1. CuAu-ordered In₀.₅Ga₀.₅P: DFT-HSE06 calculated minimum direct band gap 1.869 eV [measured: In0.5Ga0.5P (alloy, F-43m): band gap = 1.85 eV (direct)]
2. ZrPtS₄ (space group No. 10): HSE03 calculated minimum direct band gap 1.486 eV
3. ordered In₀.₅Al₀.₅N (space group No. 8): HSE06@PBE calculated minimum direct band gap 2.295 eV [measured: In0.5Al0.5N (alloy, wurtzite, P63mc): optical gap = 2.56 eV (film, sputtered on sapphire, degenerate n-type 10^20-10^21 cm-3, Burstein-Moss shifted)]
4. Nb₂O₅ (space group No. 25), (010) plane strained biaxially by +1.6%: DFT (LDA) calculated minimum direct band gap 2.056 eV [measured: unstrained Nb2O5 (orthorhombic T-phase, Pbam): band gap = 3.42 eV (powder, UV-vis spectroscopy)]
5. PbZnSe₂ (space group No. 186): DFT-HSE06 calculated minimum direct band gap 1.780 eV
6. Mg₄ZrSnO₈ (space group No. 216): PBE+U calculated minimum direct band gap 2.692 eV
7. zinc-blende ZnTe, under biaxial strain of +2.25% in the (001) plane, other dimensions fixed: SCAN calculated minimum direct band gap 1.393 eV [measured: unstrained ZnTe (F-43m): band gap = 2.3 eV (bulk)]
8. orthorhombic perovskite BaTiO₃: HSEsol calculated minimum direct band gap 4.353 eV [measured: BaTiO3 (P4mm): smallest direct gap = 3.05 eV (298 K, optical absorption)]
9. LaScAl₂O₆ (space group No. 164): DFT-PBE calculated minimum direct band gap 3.885 eV
10. ScIn₄GaN₆ (space group No. 12): DFT-PBEsol calculated minimum direct band gap 0.469 eV
11. ordered Ge₀.₂₅Si₀.₇₅O₂ (space group No. 5): HSE06@PBE calculated minimum direct band gap 6.578 eV
12. InBr (space group No. 63), under 4.5 GPa: DFT-PBEsol calculated minimum direct band gap 0.715 eV [measured: InBr (Cmcm) at ambient pressure: smallest direct gap = 2.33 eV (2 K, polarised reflection)]
13. Hf₃Ge₃N₈ (space group No. 44): HSE06@PBE calculated minimum direct band gap 2.032 eV
14. calomel (HgCl): HSE06@PBE calculated minimum direct band gap 3.850 eV
15. cubic perovskite BaZrO₃: HSEsol calculated minimum direct band gap 4.928 eV [measured: smallest direct gap = 5.3 eV (cubic perovskite, Γ-Γ)]
16. ScGa₂PO₇ (space group No. 8), -0.75% strain applied along the [010] axis: DFT (LDA) calculated minimum direct band gap 4.106 eV
17. CdBeSSe (space group No. 156): HSE06@PBE calculated minimum direct band gap 2.001 eV
18. ordered Sn₀.₂₅Ge₀.₇₅Se (space group No. 12): PBE0 (remark: doubtful: the k-points may have missed a band edge, or a crossing of bands) calculated minimum direct band gap 0.678 eV
19. 2H-SnS2 (space group P-3m1), -0.5% uniaxial strain along [1-100]: GW (G0W0@PBE) calculated minimum direct band gap 2.644 eV [measured: unstrained SnS2 (CdI2 type (C6), P-3m1): smallest direct gap = 2.88 eV (direct transition, optical absorption)]
20. BaPbHf₂O₆ (space group No. 123), (001) plane strained biaxially by -3%: HSE06@PBE calculated minimum direct band gap 4.724 eV
21. Ba₃HfTi₂O₉ (space group No. 38), +2.4% axial strain along [001] at fixed cross-section: DFT-r2SCAN calculated minimum direct band gap 3.418 eV
22. MgGeN2 (space group P3m1), +4.5% shear strain between [1-100] and [0001]: DFT-PBE (remark: doubtful: the gap is so narrow that the bands may be crossed or inverted) calculated minimum direct band gap 0.081 eV [measured: MgGeN2 (Pna21): band gap = 4.28 eV (film, optical transmittance)]
23. HfSSe (space group No. 156), (0001) plane strained biaxially by +3%: HSE06@PBE calculated minimum direct band gap 2.161 eV
24. GeSi5 (space group Imm2): GW (G0W0@PBE) calculated minimum direct band gap 1.558 eV